{"formula": "Pt5Cu", "sg": "Cmmm", "xc": "TPSS", "near-Fermi-level density of states (DOS, window half-width ≈ 0.2 eV) [states/eV per atom]": 1.019}
{"formula": "TaRuFeTl", "sg": "F-43m", "xc": "N12", "near-Fermi-level density of states (DOS, window half-width ≈ 0.2 eV) [states/eV per atom]": 0.295, "⟨v_F⟩ [10⁵ m/s]": 2.174, "G_VRH [GPa]": 87.53, "VRH-averaged elastic modulus E [GPa]": 231.2, "second-order elastic constant C11 [GPa]": 324.7, "second-order elastic constant C12 [GPa]": 160.6}
{"formula": "Pt3 V1", "sg": "Pmmn", "case": "lattice fixed to that of NbPt3", "xc": "SCAN", "near-Fermi-level density of states (DOS, window half-width ≈ 0.2 eV) [states/eV per atom]": 0.892}
{"formula": "Ge1 Ni7", "sg": "P-6m2", "case": "biaxially strained by +3.6% in the (0001) plane, cell otherwise fixed", "xc": "HISS", "near-Fermi-level density of states (DOS, window half-width ≈ 0.2 eV) [states/eV per atom]": 0.212, "spin polarization near E_F [%]": -11.64, "largest single-site spin moment (m_max) [μB]": 0.996, "strain energy [meV atom⁻¹]": -43.11, "average in-plane normal stress (+ tensile, − compressive) [GPa]": 6.157}
{"formula": "L12 Pt3Ag", "case": "+1% strain applied along the [110] axis", "xc": "HSEsol", "remark": "doubtful", "near-Fermi-level density of states (DOS, window half-width ≈ 0.2 eV) [states/eV per atom]": 0.554}
{"formula": "Au1 Ga1 Sr1 Zn2", "sg": "I4mm", "xc": "MGGAC", "near-Fermi-level density of states (DOS, window half-width ≈ 0.2 eV) [states/eV per atom]": 0.447}
{"formula": "Ni2 Ru1 Si5 Ti1", "sg": "P3m1", "xc": "DFT-LDA", "near-Fermi-level density of states (DOS, window half-width ≈ 0.2 eV) [states/eV per atom]": 0.307}
{"formula": "δ-Al3Ni2", "sg": "P-3m1", "xc": "HSE12", "near-Fermi-level density of states (DOS, window half-width ≈ 0.2 eV) [states/eV per atom]": 0.185}
{"formula": "L10 CoPt", "case": "+1% strain applied along the [001] axis", "xc": "DFT (PBEsol)", "near-Fermi-level density of states (DOS, window half-width ≈ 0.2 eV) [states/eV per atom]": 1.069, "⟨v_F⟩ [10⁵ m/s]": 3.894, "spin polarization near E_F [%]": -62.09, "largest single-site spin moment (m_max) [μB]": 1.842, "strain energy [meV atom⁻¹]": 0.793, "longitudinal stress in uniaxial tension (+) or compression (−) [GPa]": 2.423, "experimental value": "CoPt (P4/mmm): ordered moment 1.7 μB (for Co, on a powder)"}
{"formula": "K1 La1 Sb1", "sg": "Imm2", "case": "P = 6 GPa", "xc": "r²SCAN+D3(BJ)", "remark": "doubtful: the average over energy may be far from the value at the Fermi level itself, and can even change the other way", "near-Fermi-level density of states (DOS, window half-width ≈ 0.2 eV) [states/eV per atom]": 0.496}
{"formula": "Te3 Ti2", "sg": "R-3", "xc": "v2-sregTM", "near-Fermi-level density of states (DOS, window half-width ≈ 0.2 eV) [states/eV per atom]": 0.735}
{"formula": "HfFeIr2Co2Ga2", "sg": "P-4m2", "xc": "DFT (PBEsol)", "near-Fermi-level density of states (DOS, window half-width ≈ 0.2 eV) [states/eV per atom]": 0.406, "spin polarization near E_F [%]": -49.14, "largest single-site spin moment (m_max) [μB]": 2.677, "magnetocrystalline anisotropy energy (positive for an easy axis) [meV atom⁻¹]": -0.066, "K_MCA (> 0 for an easy axis) [MJ/m³]": -0.787, "orbital magnetic moment of the most magnetic element [μB]": 0.096}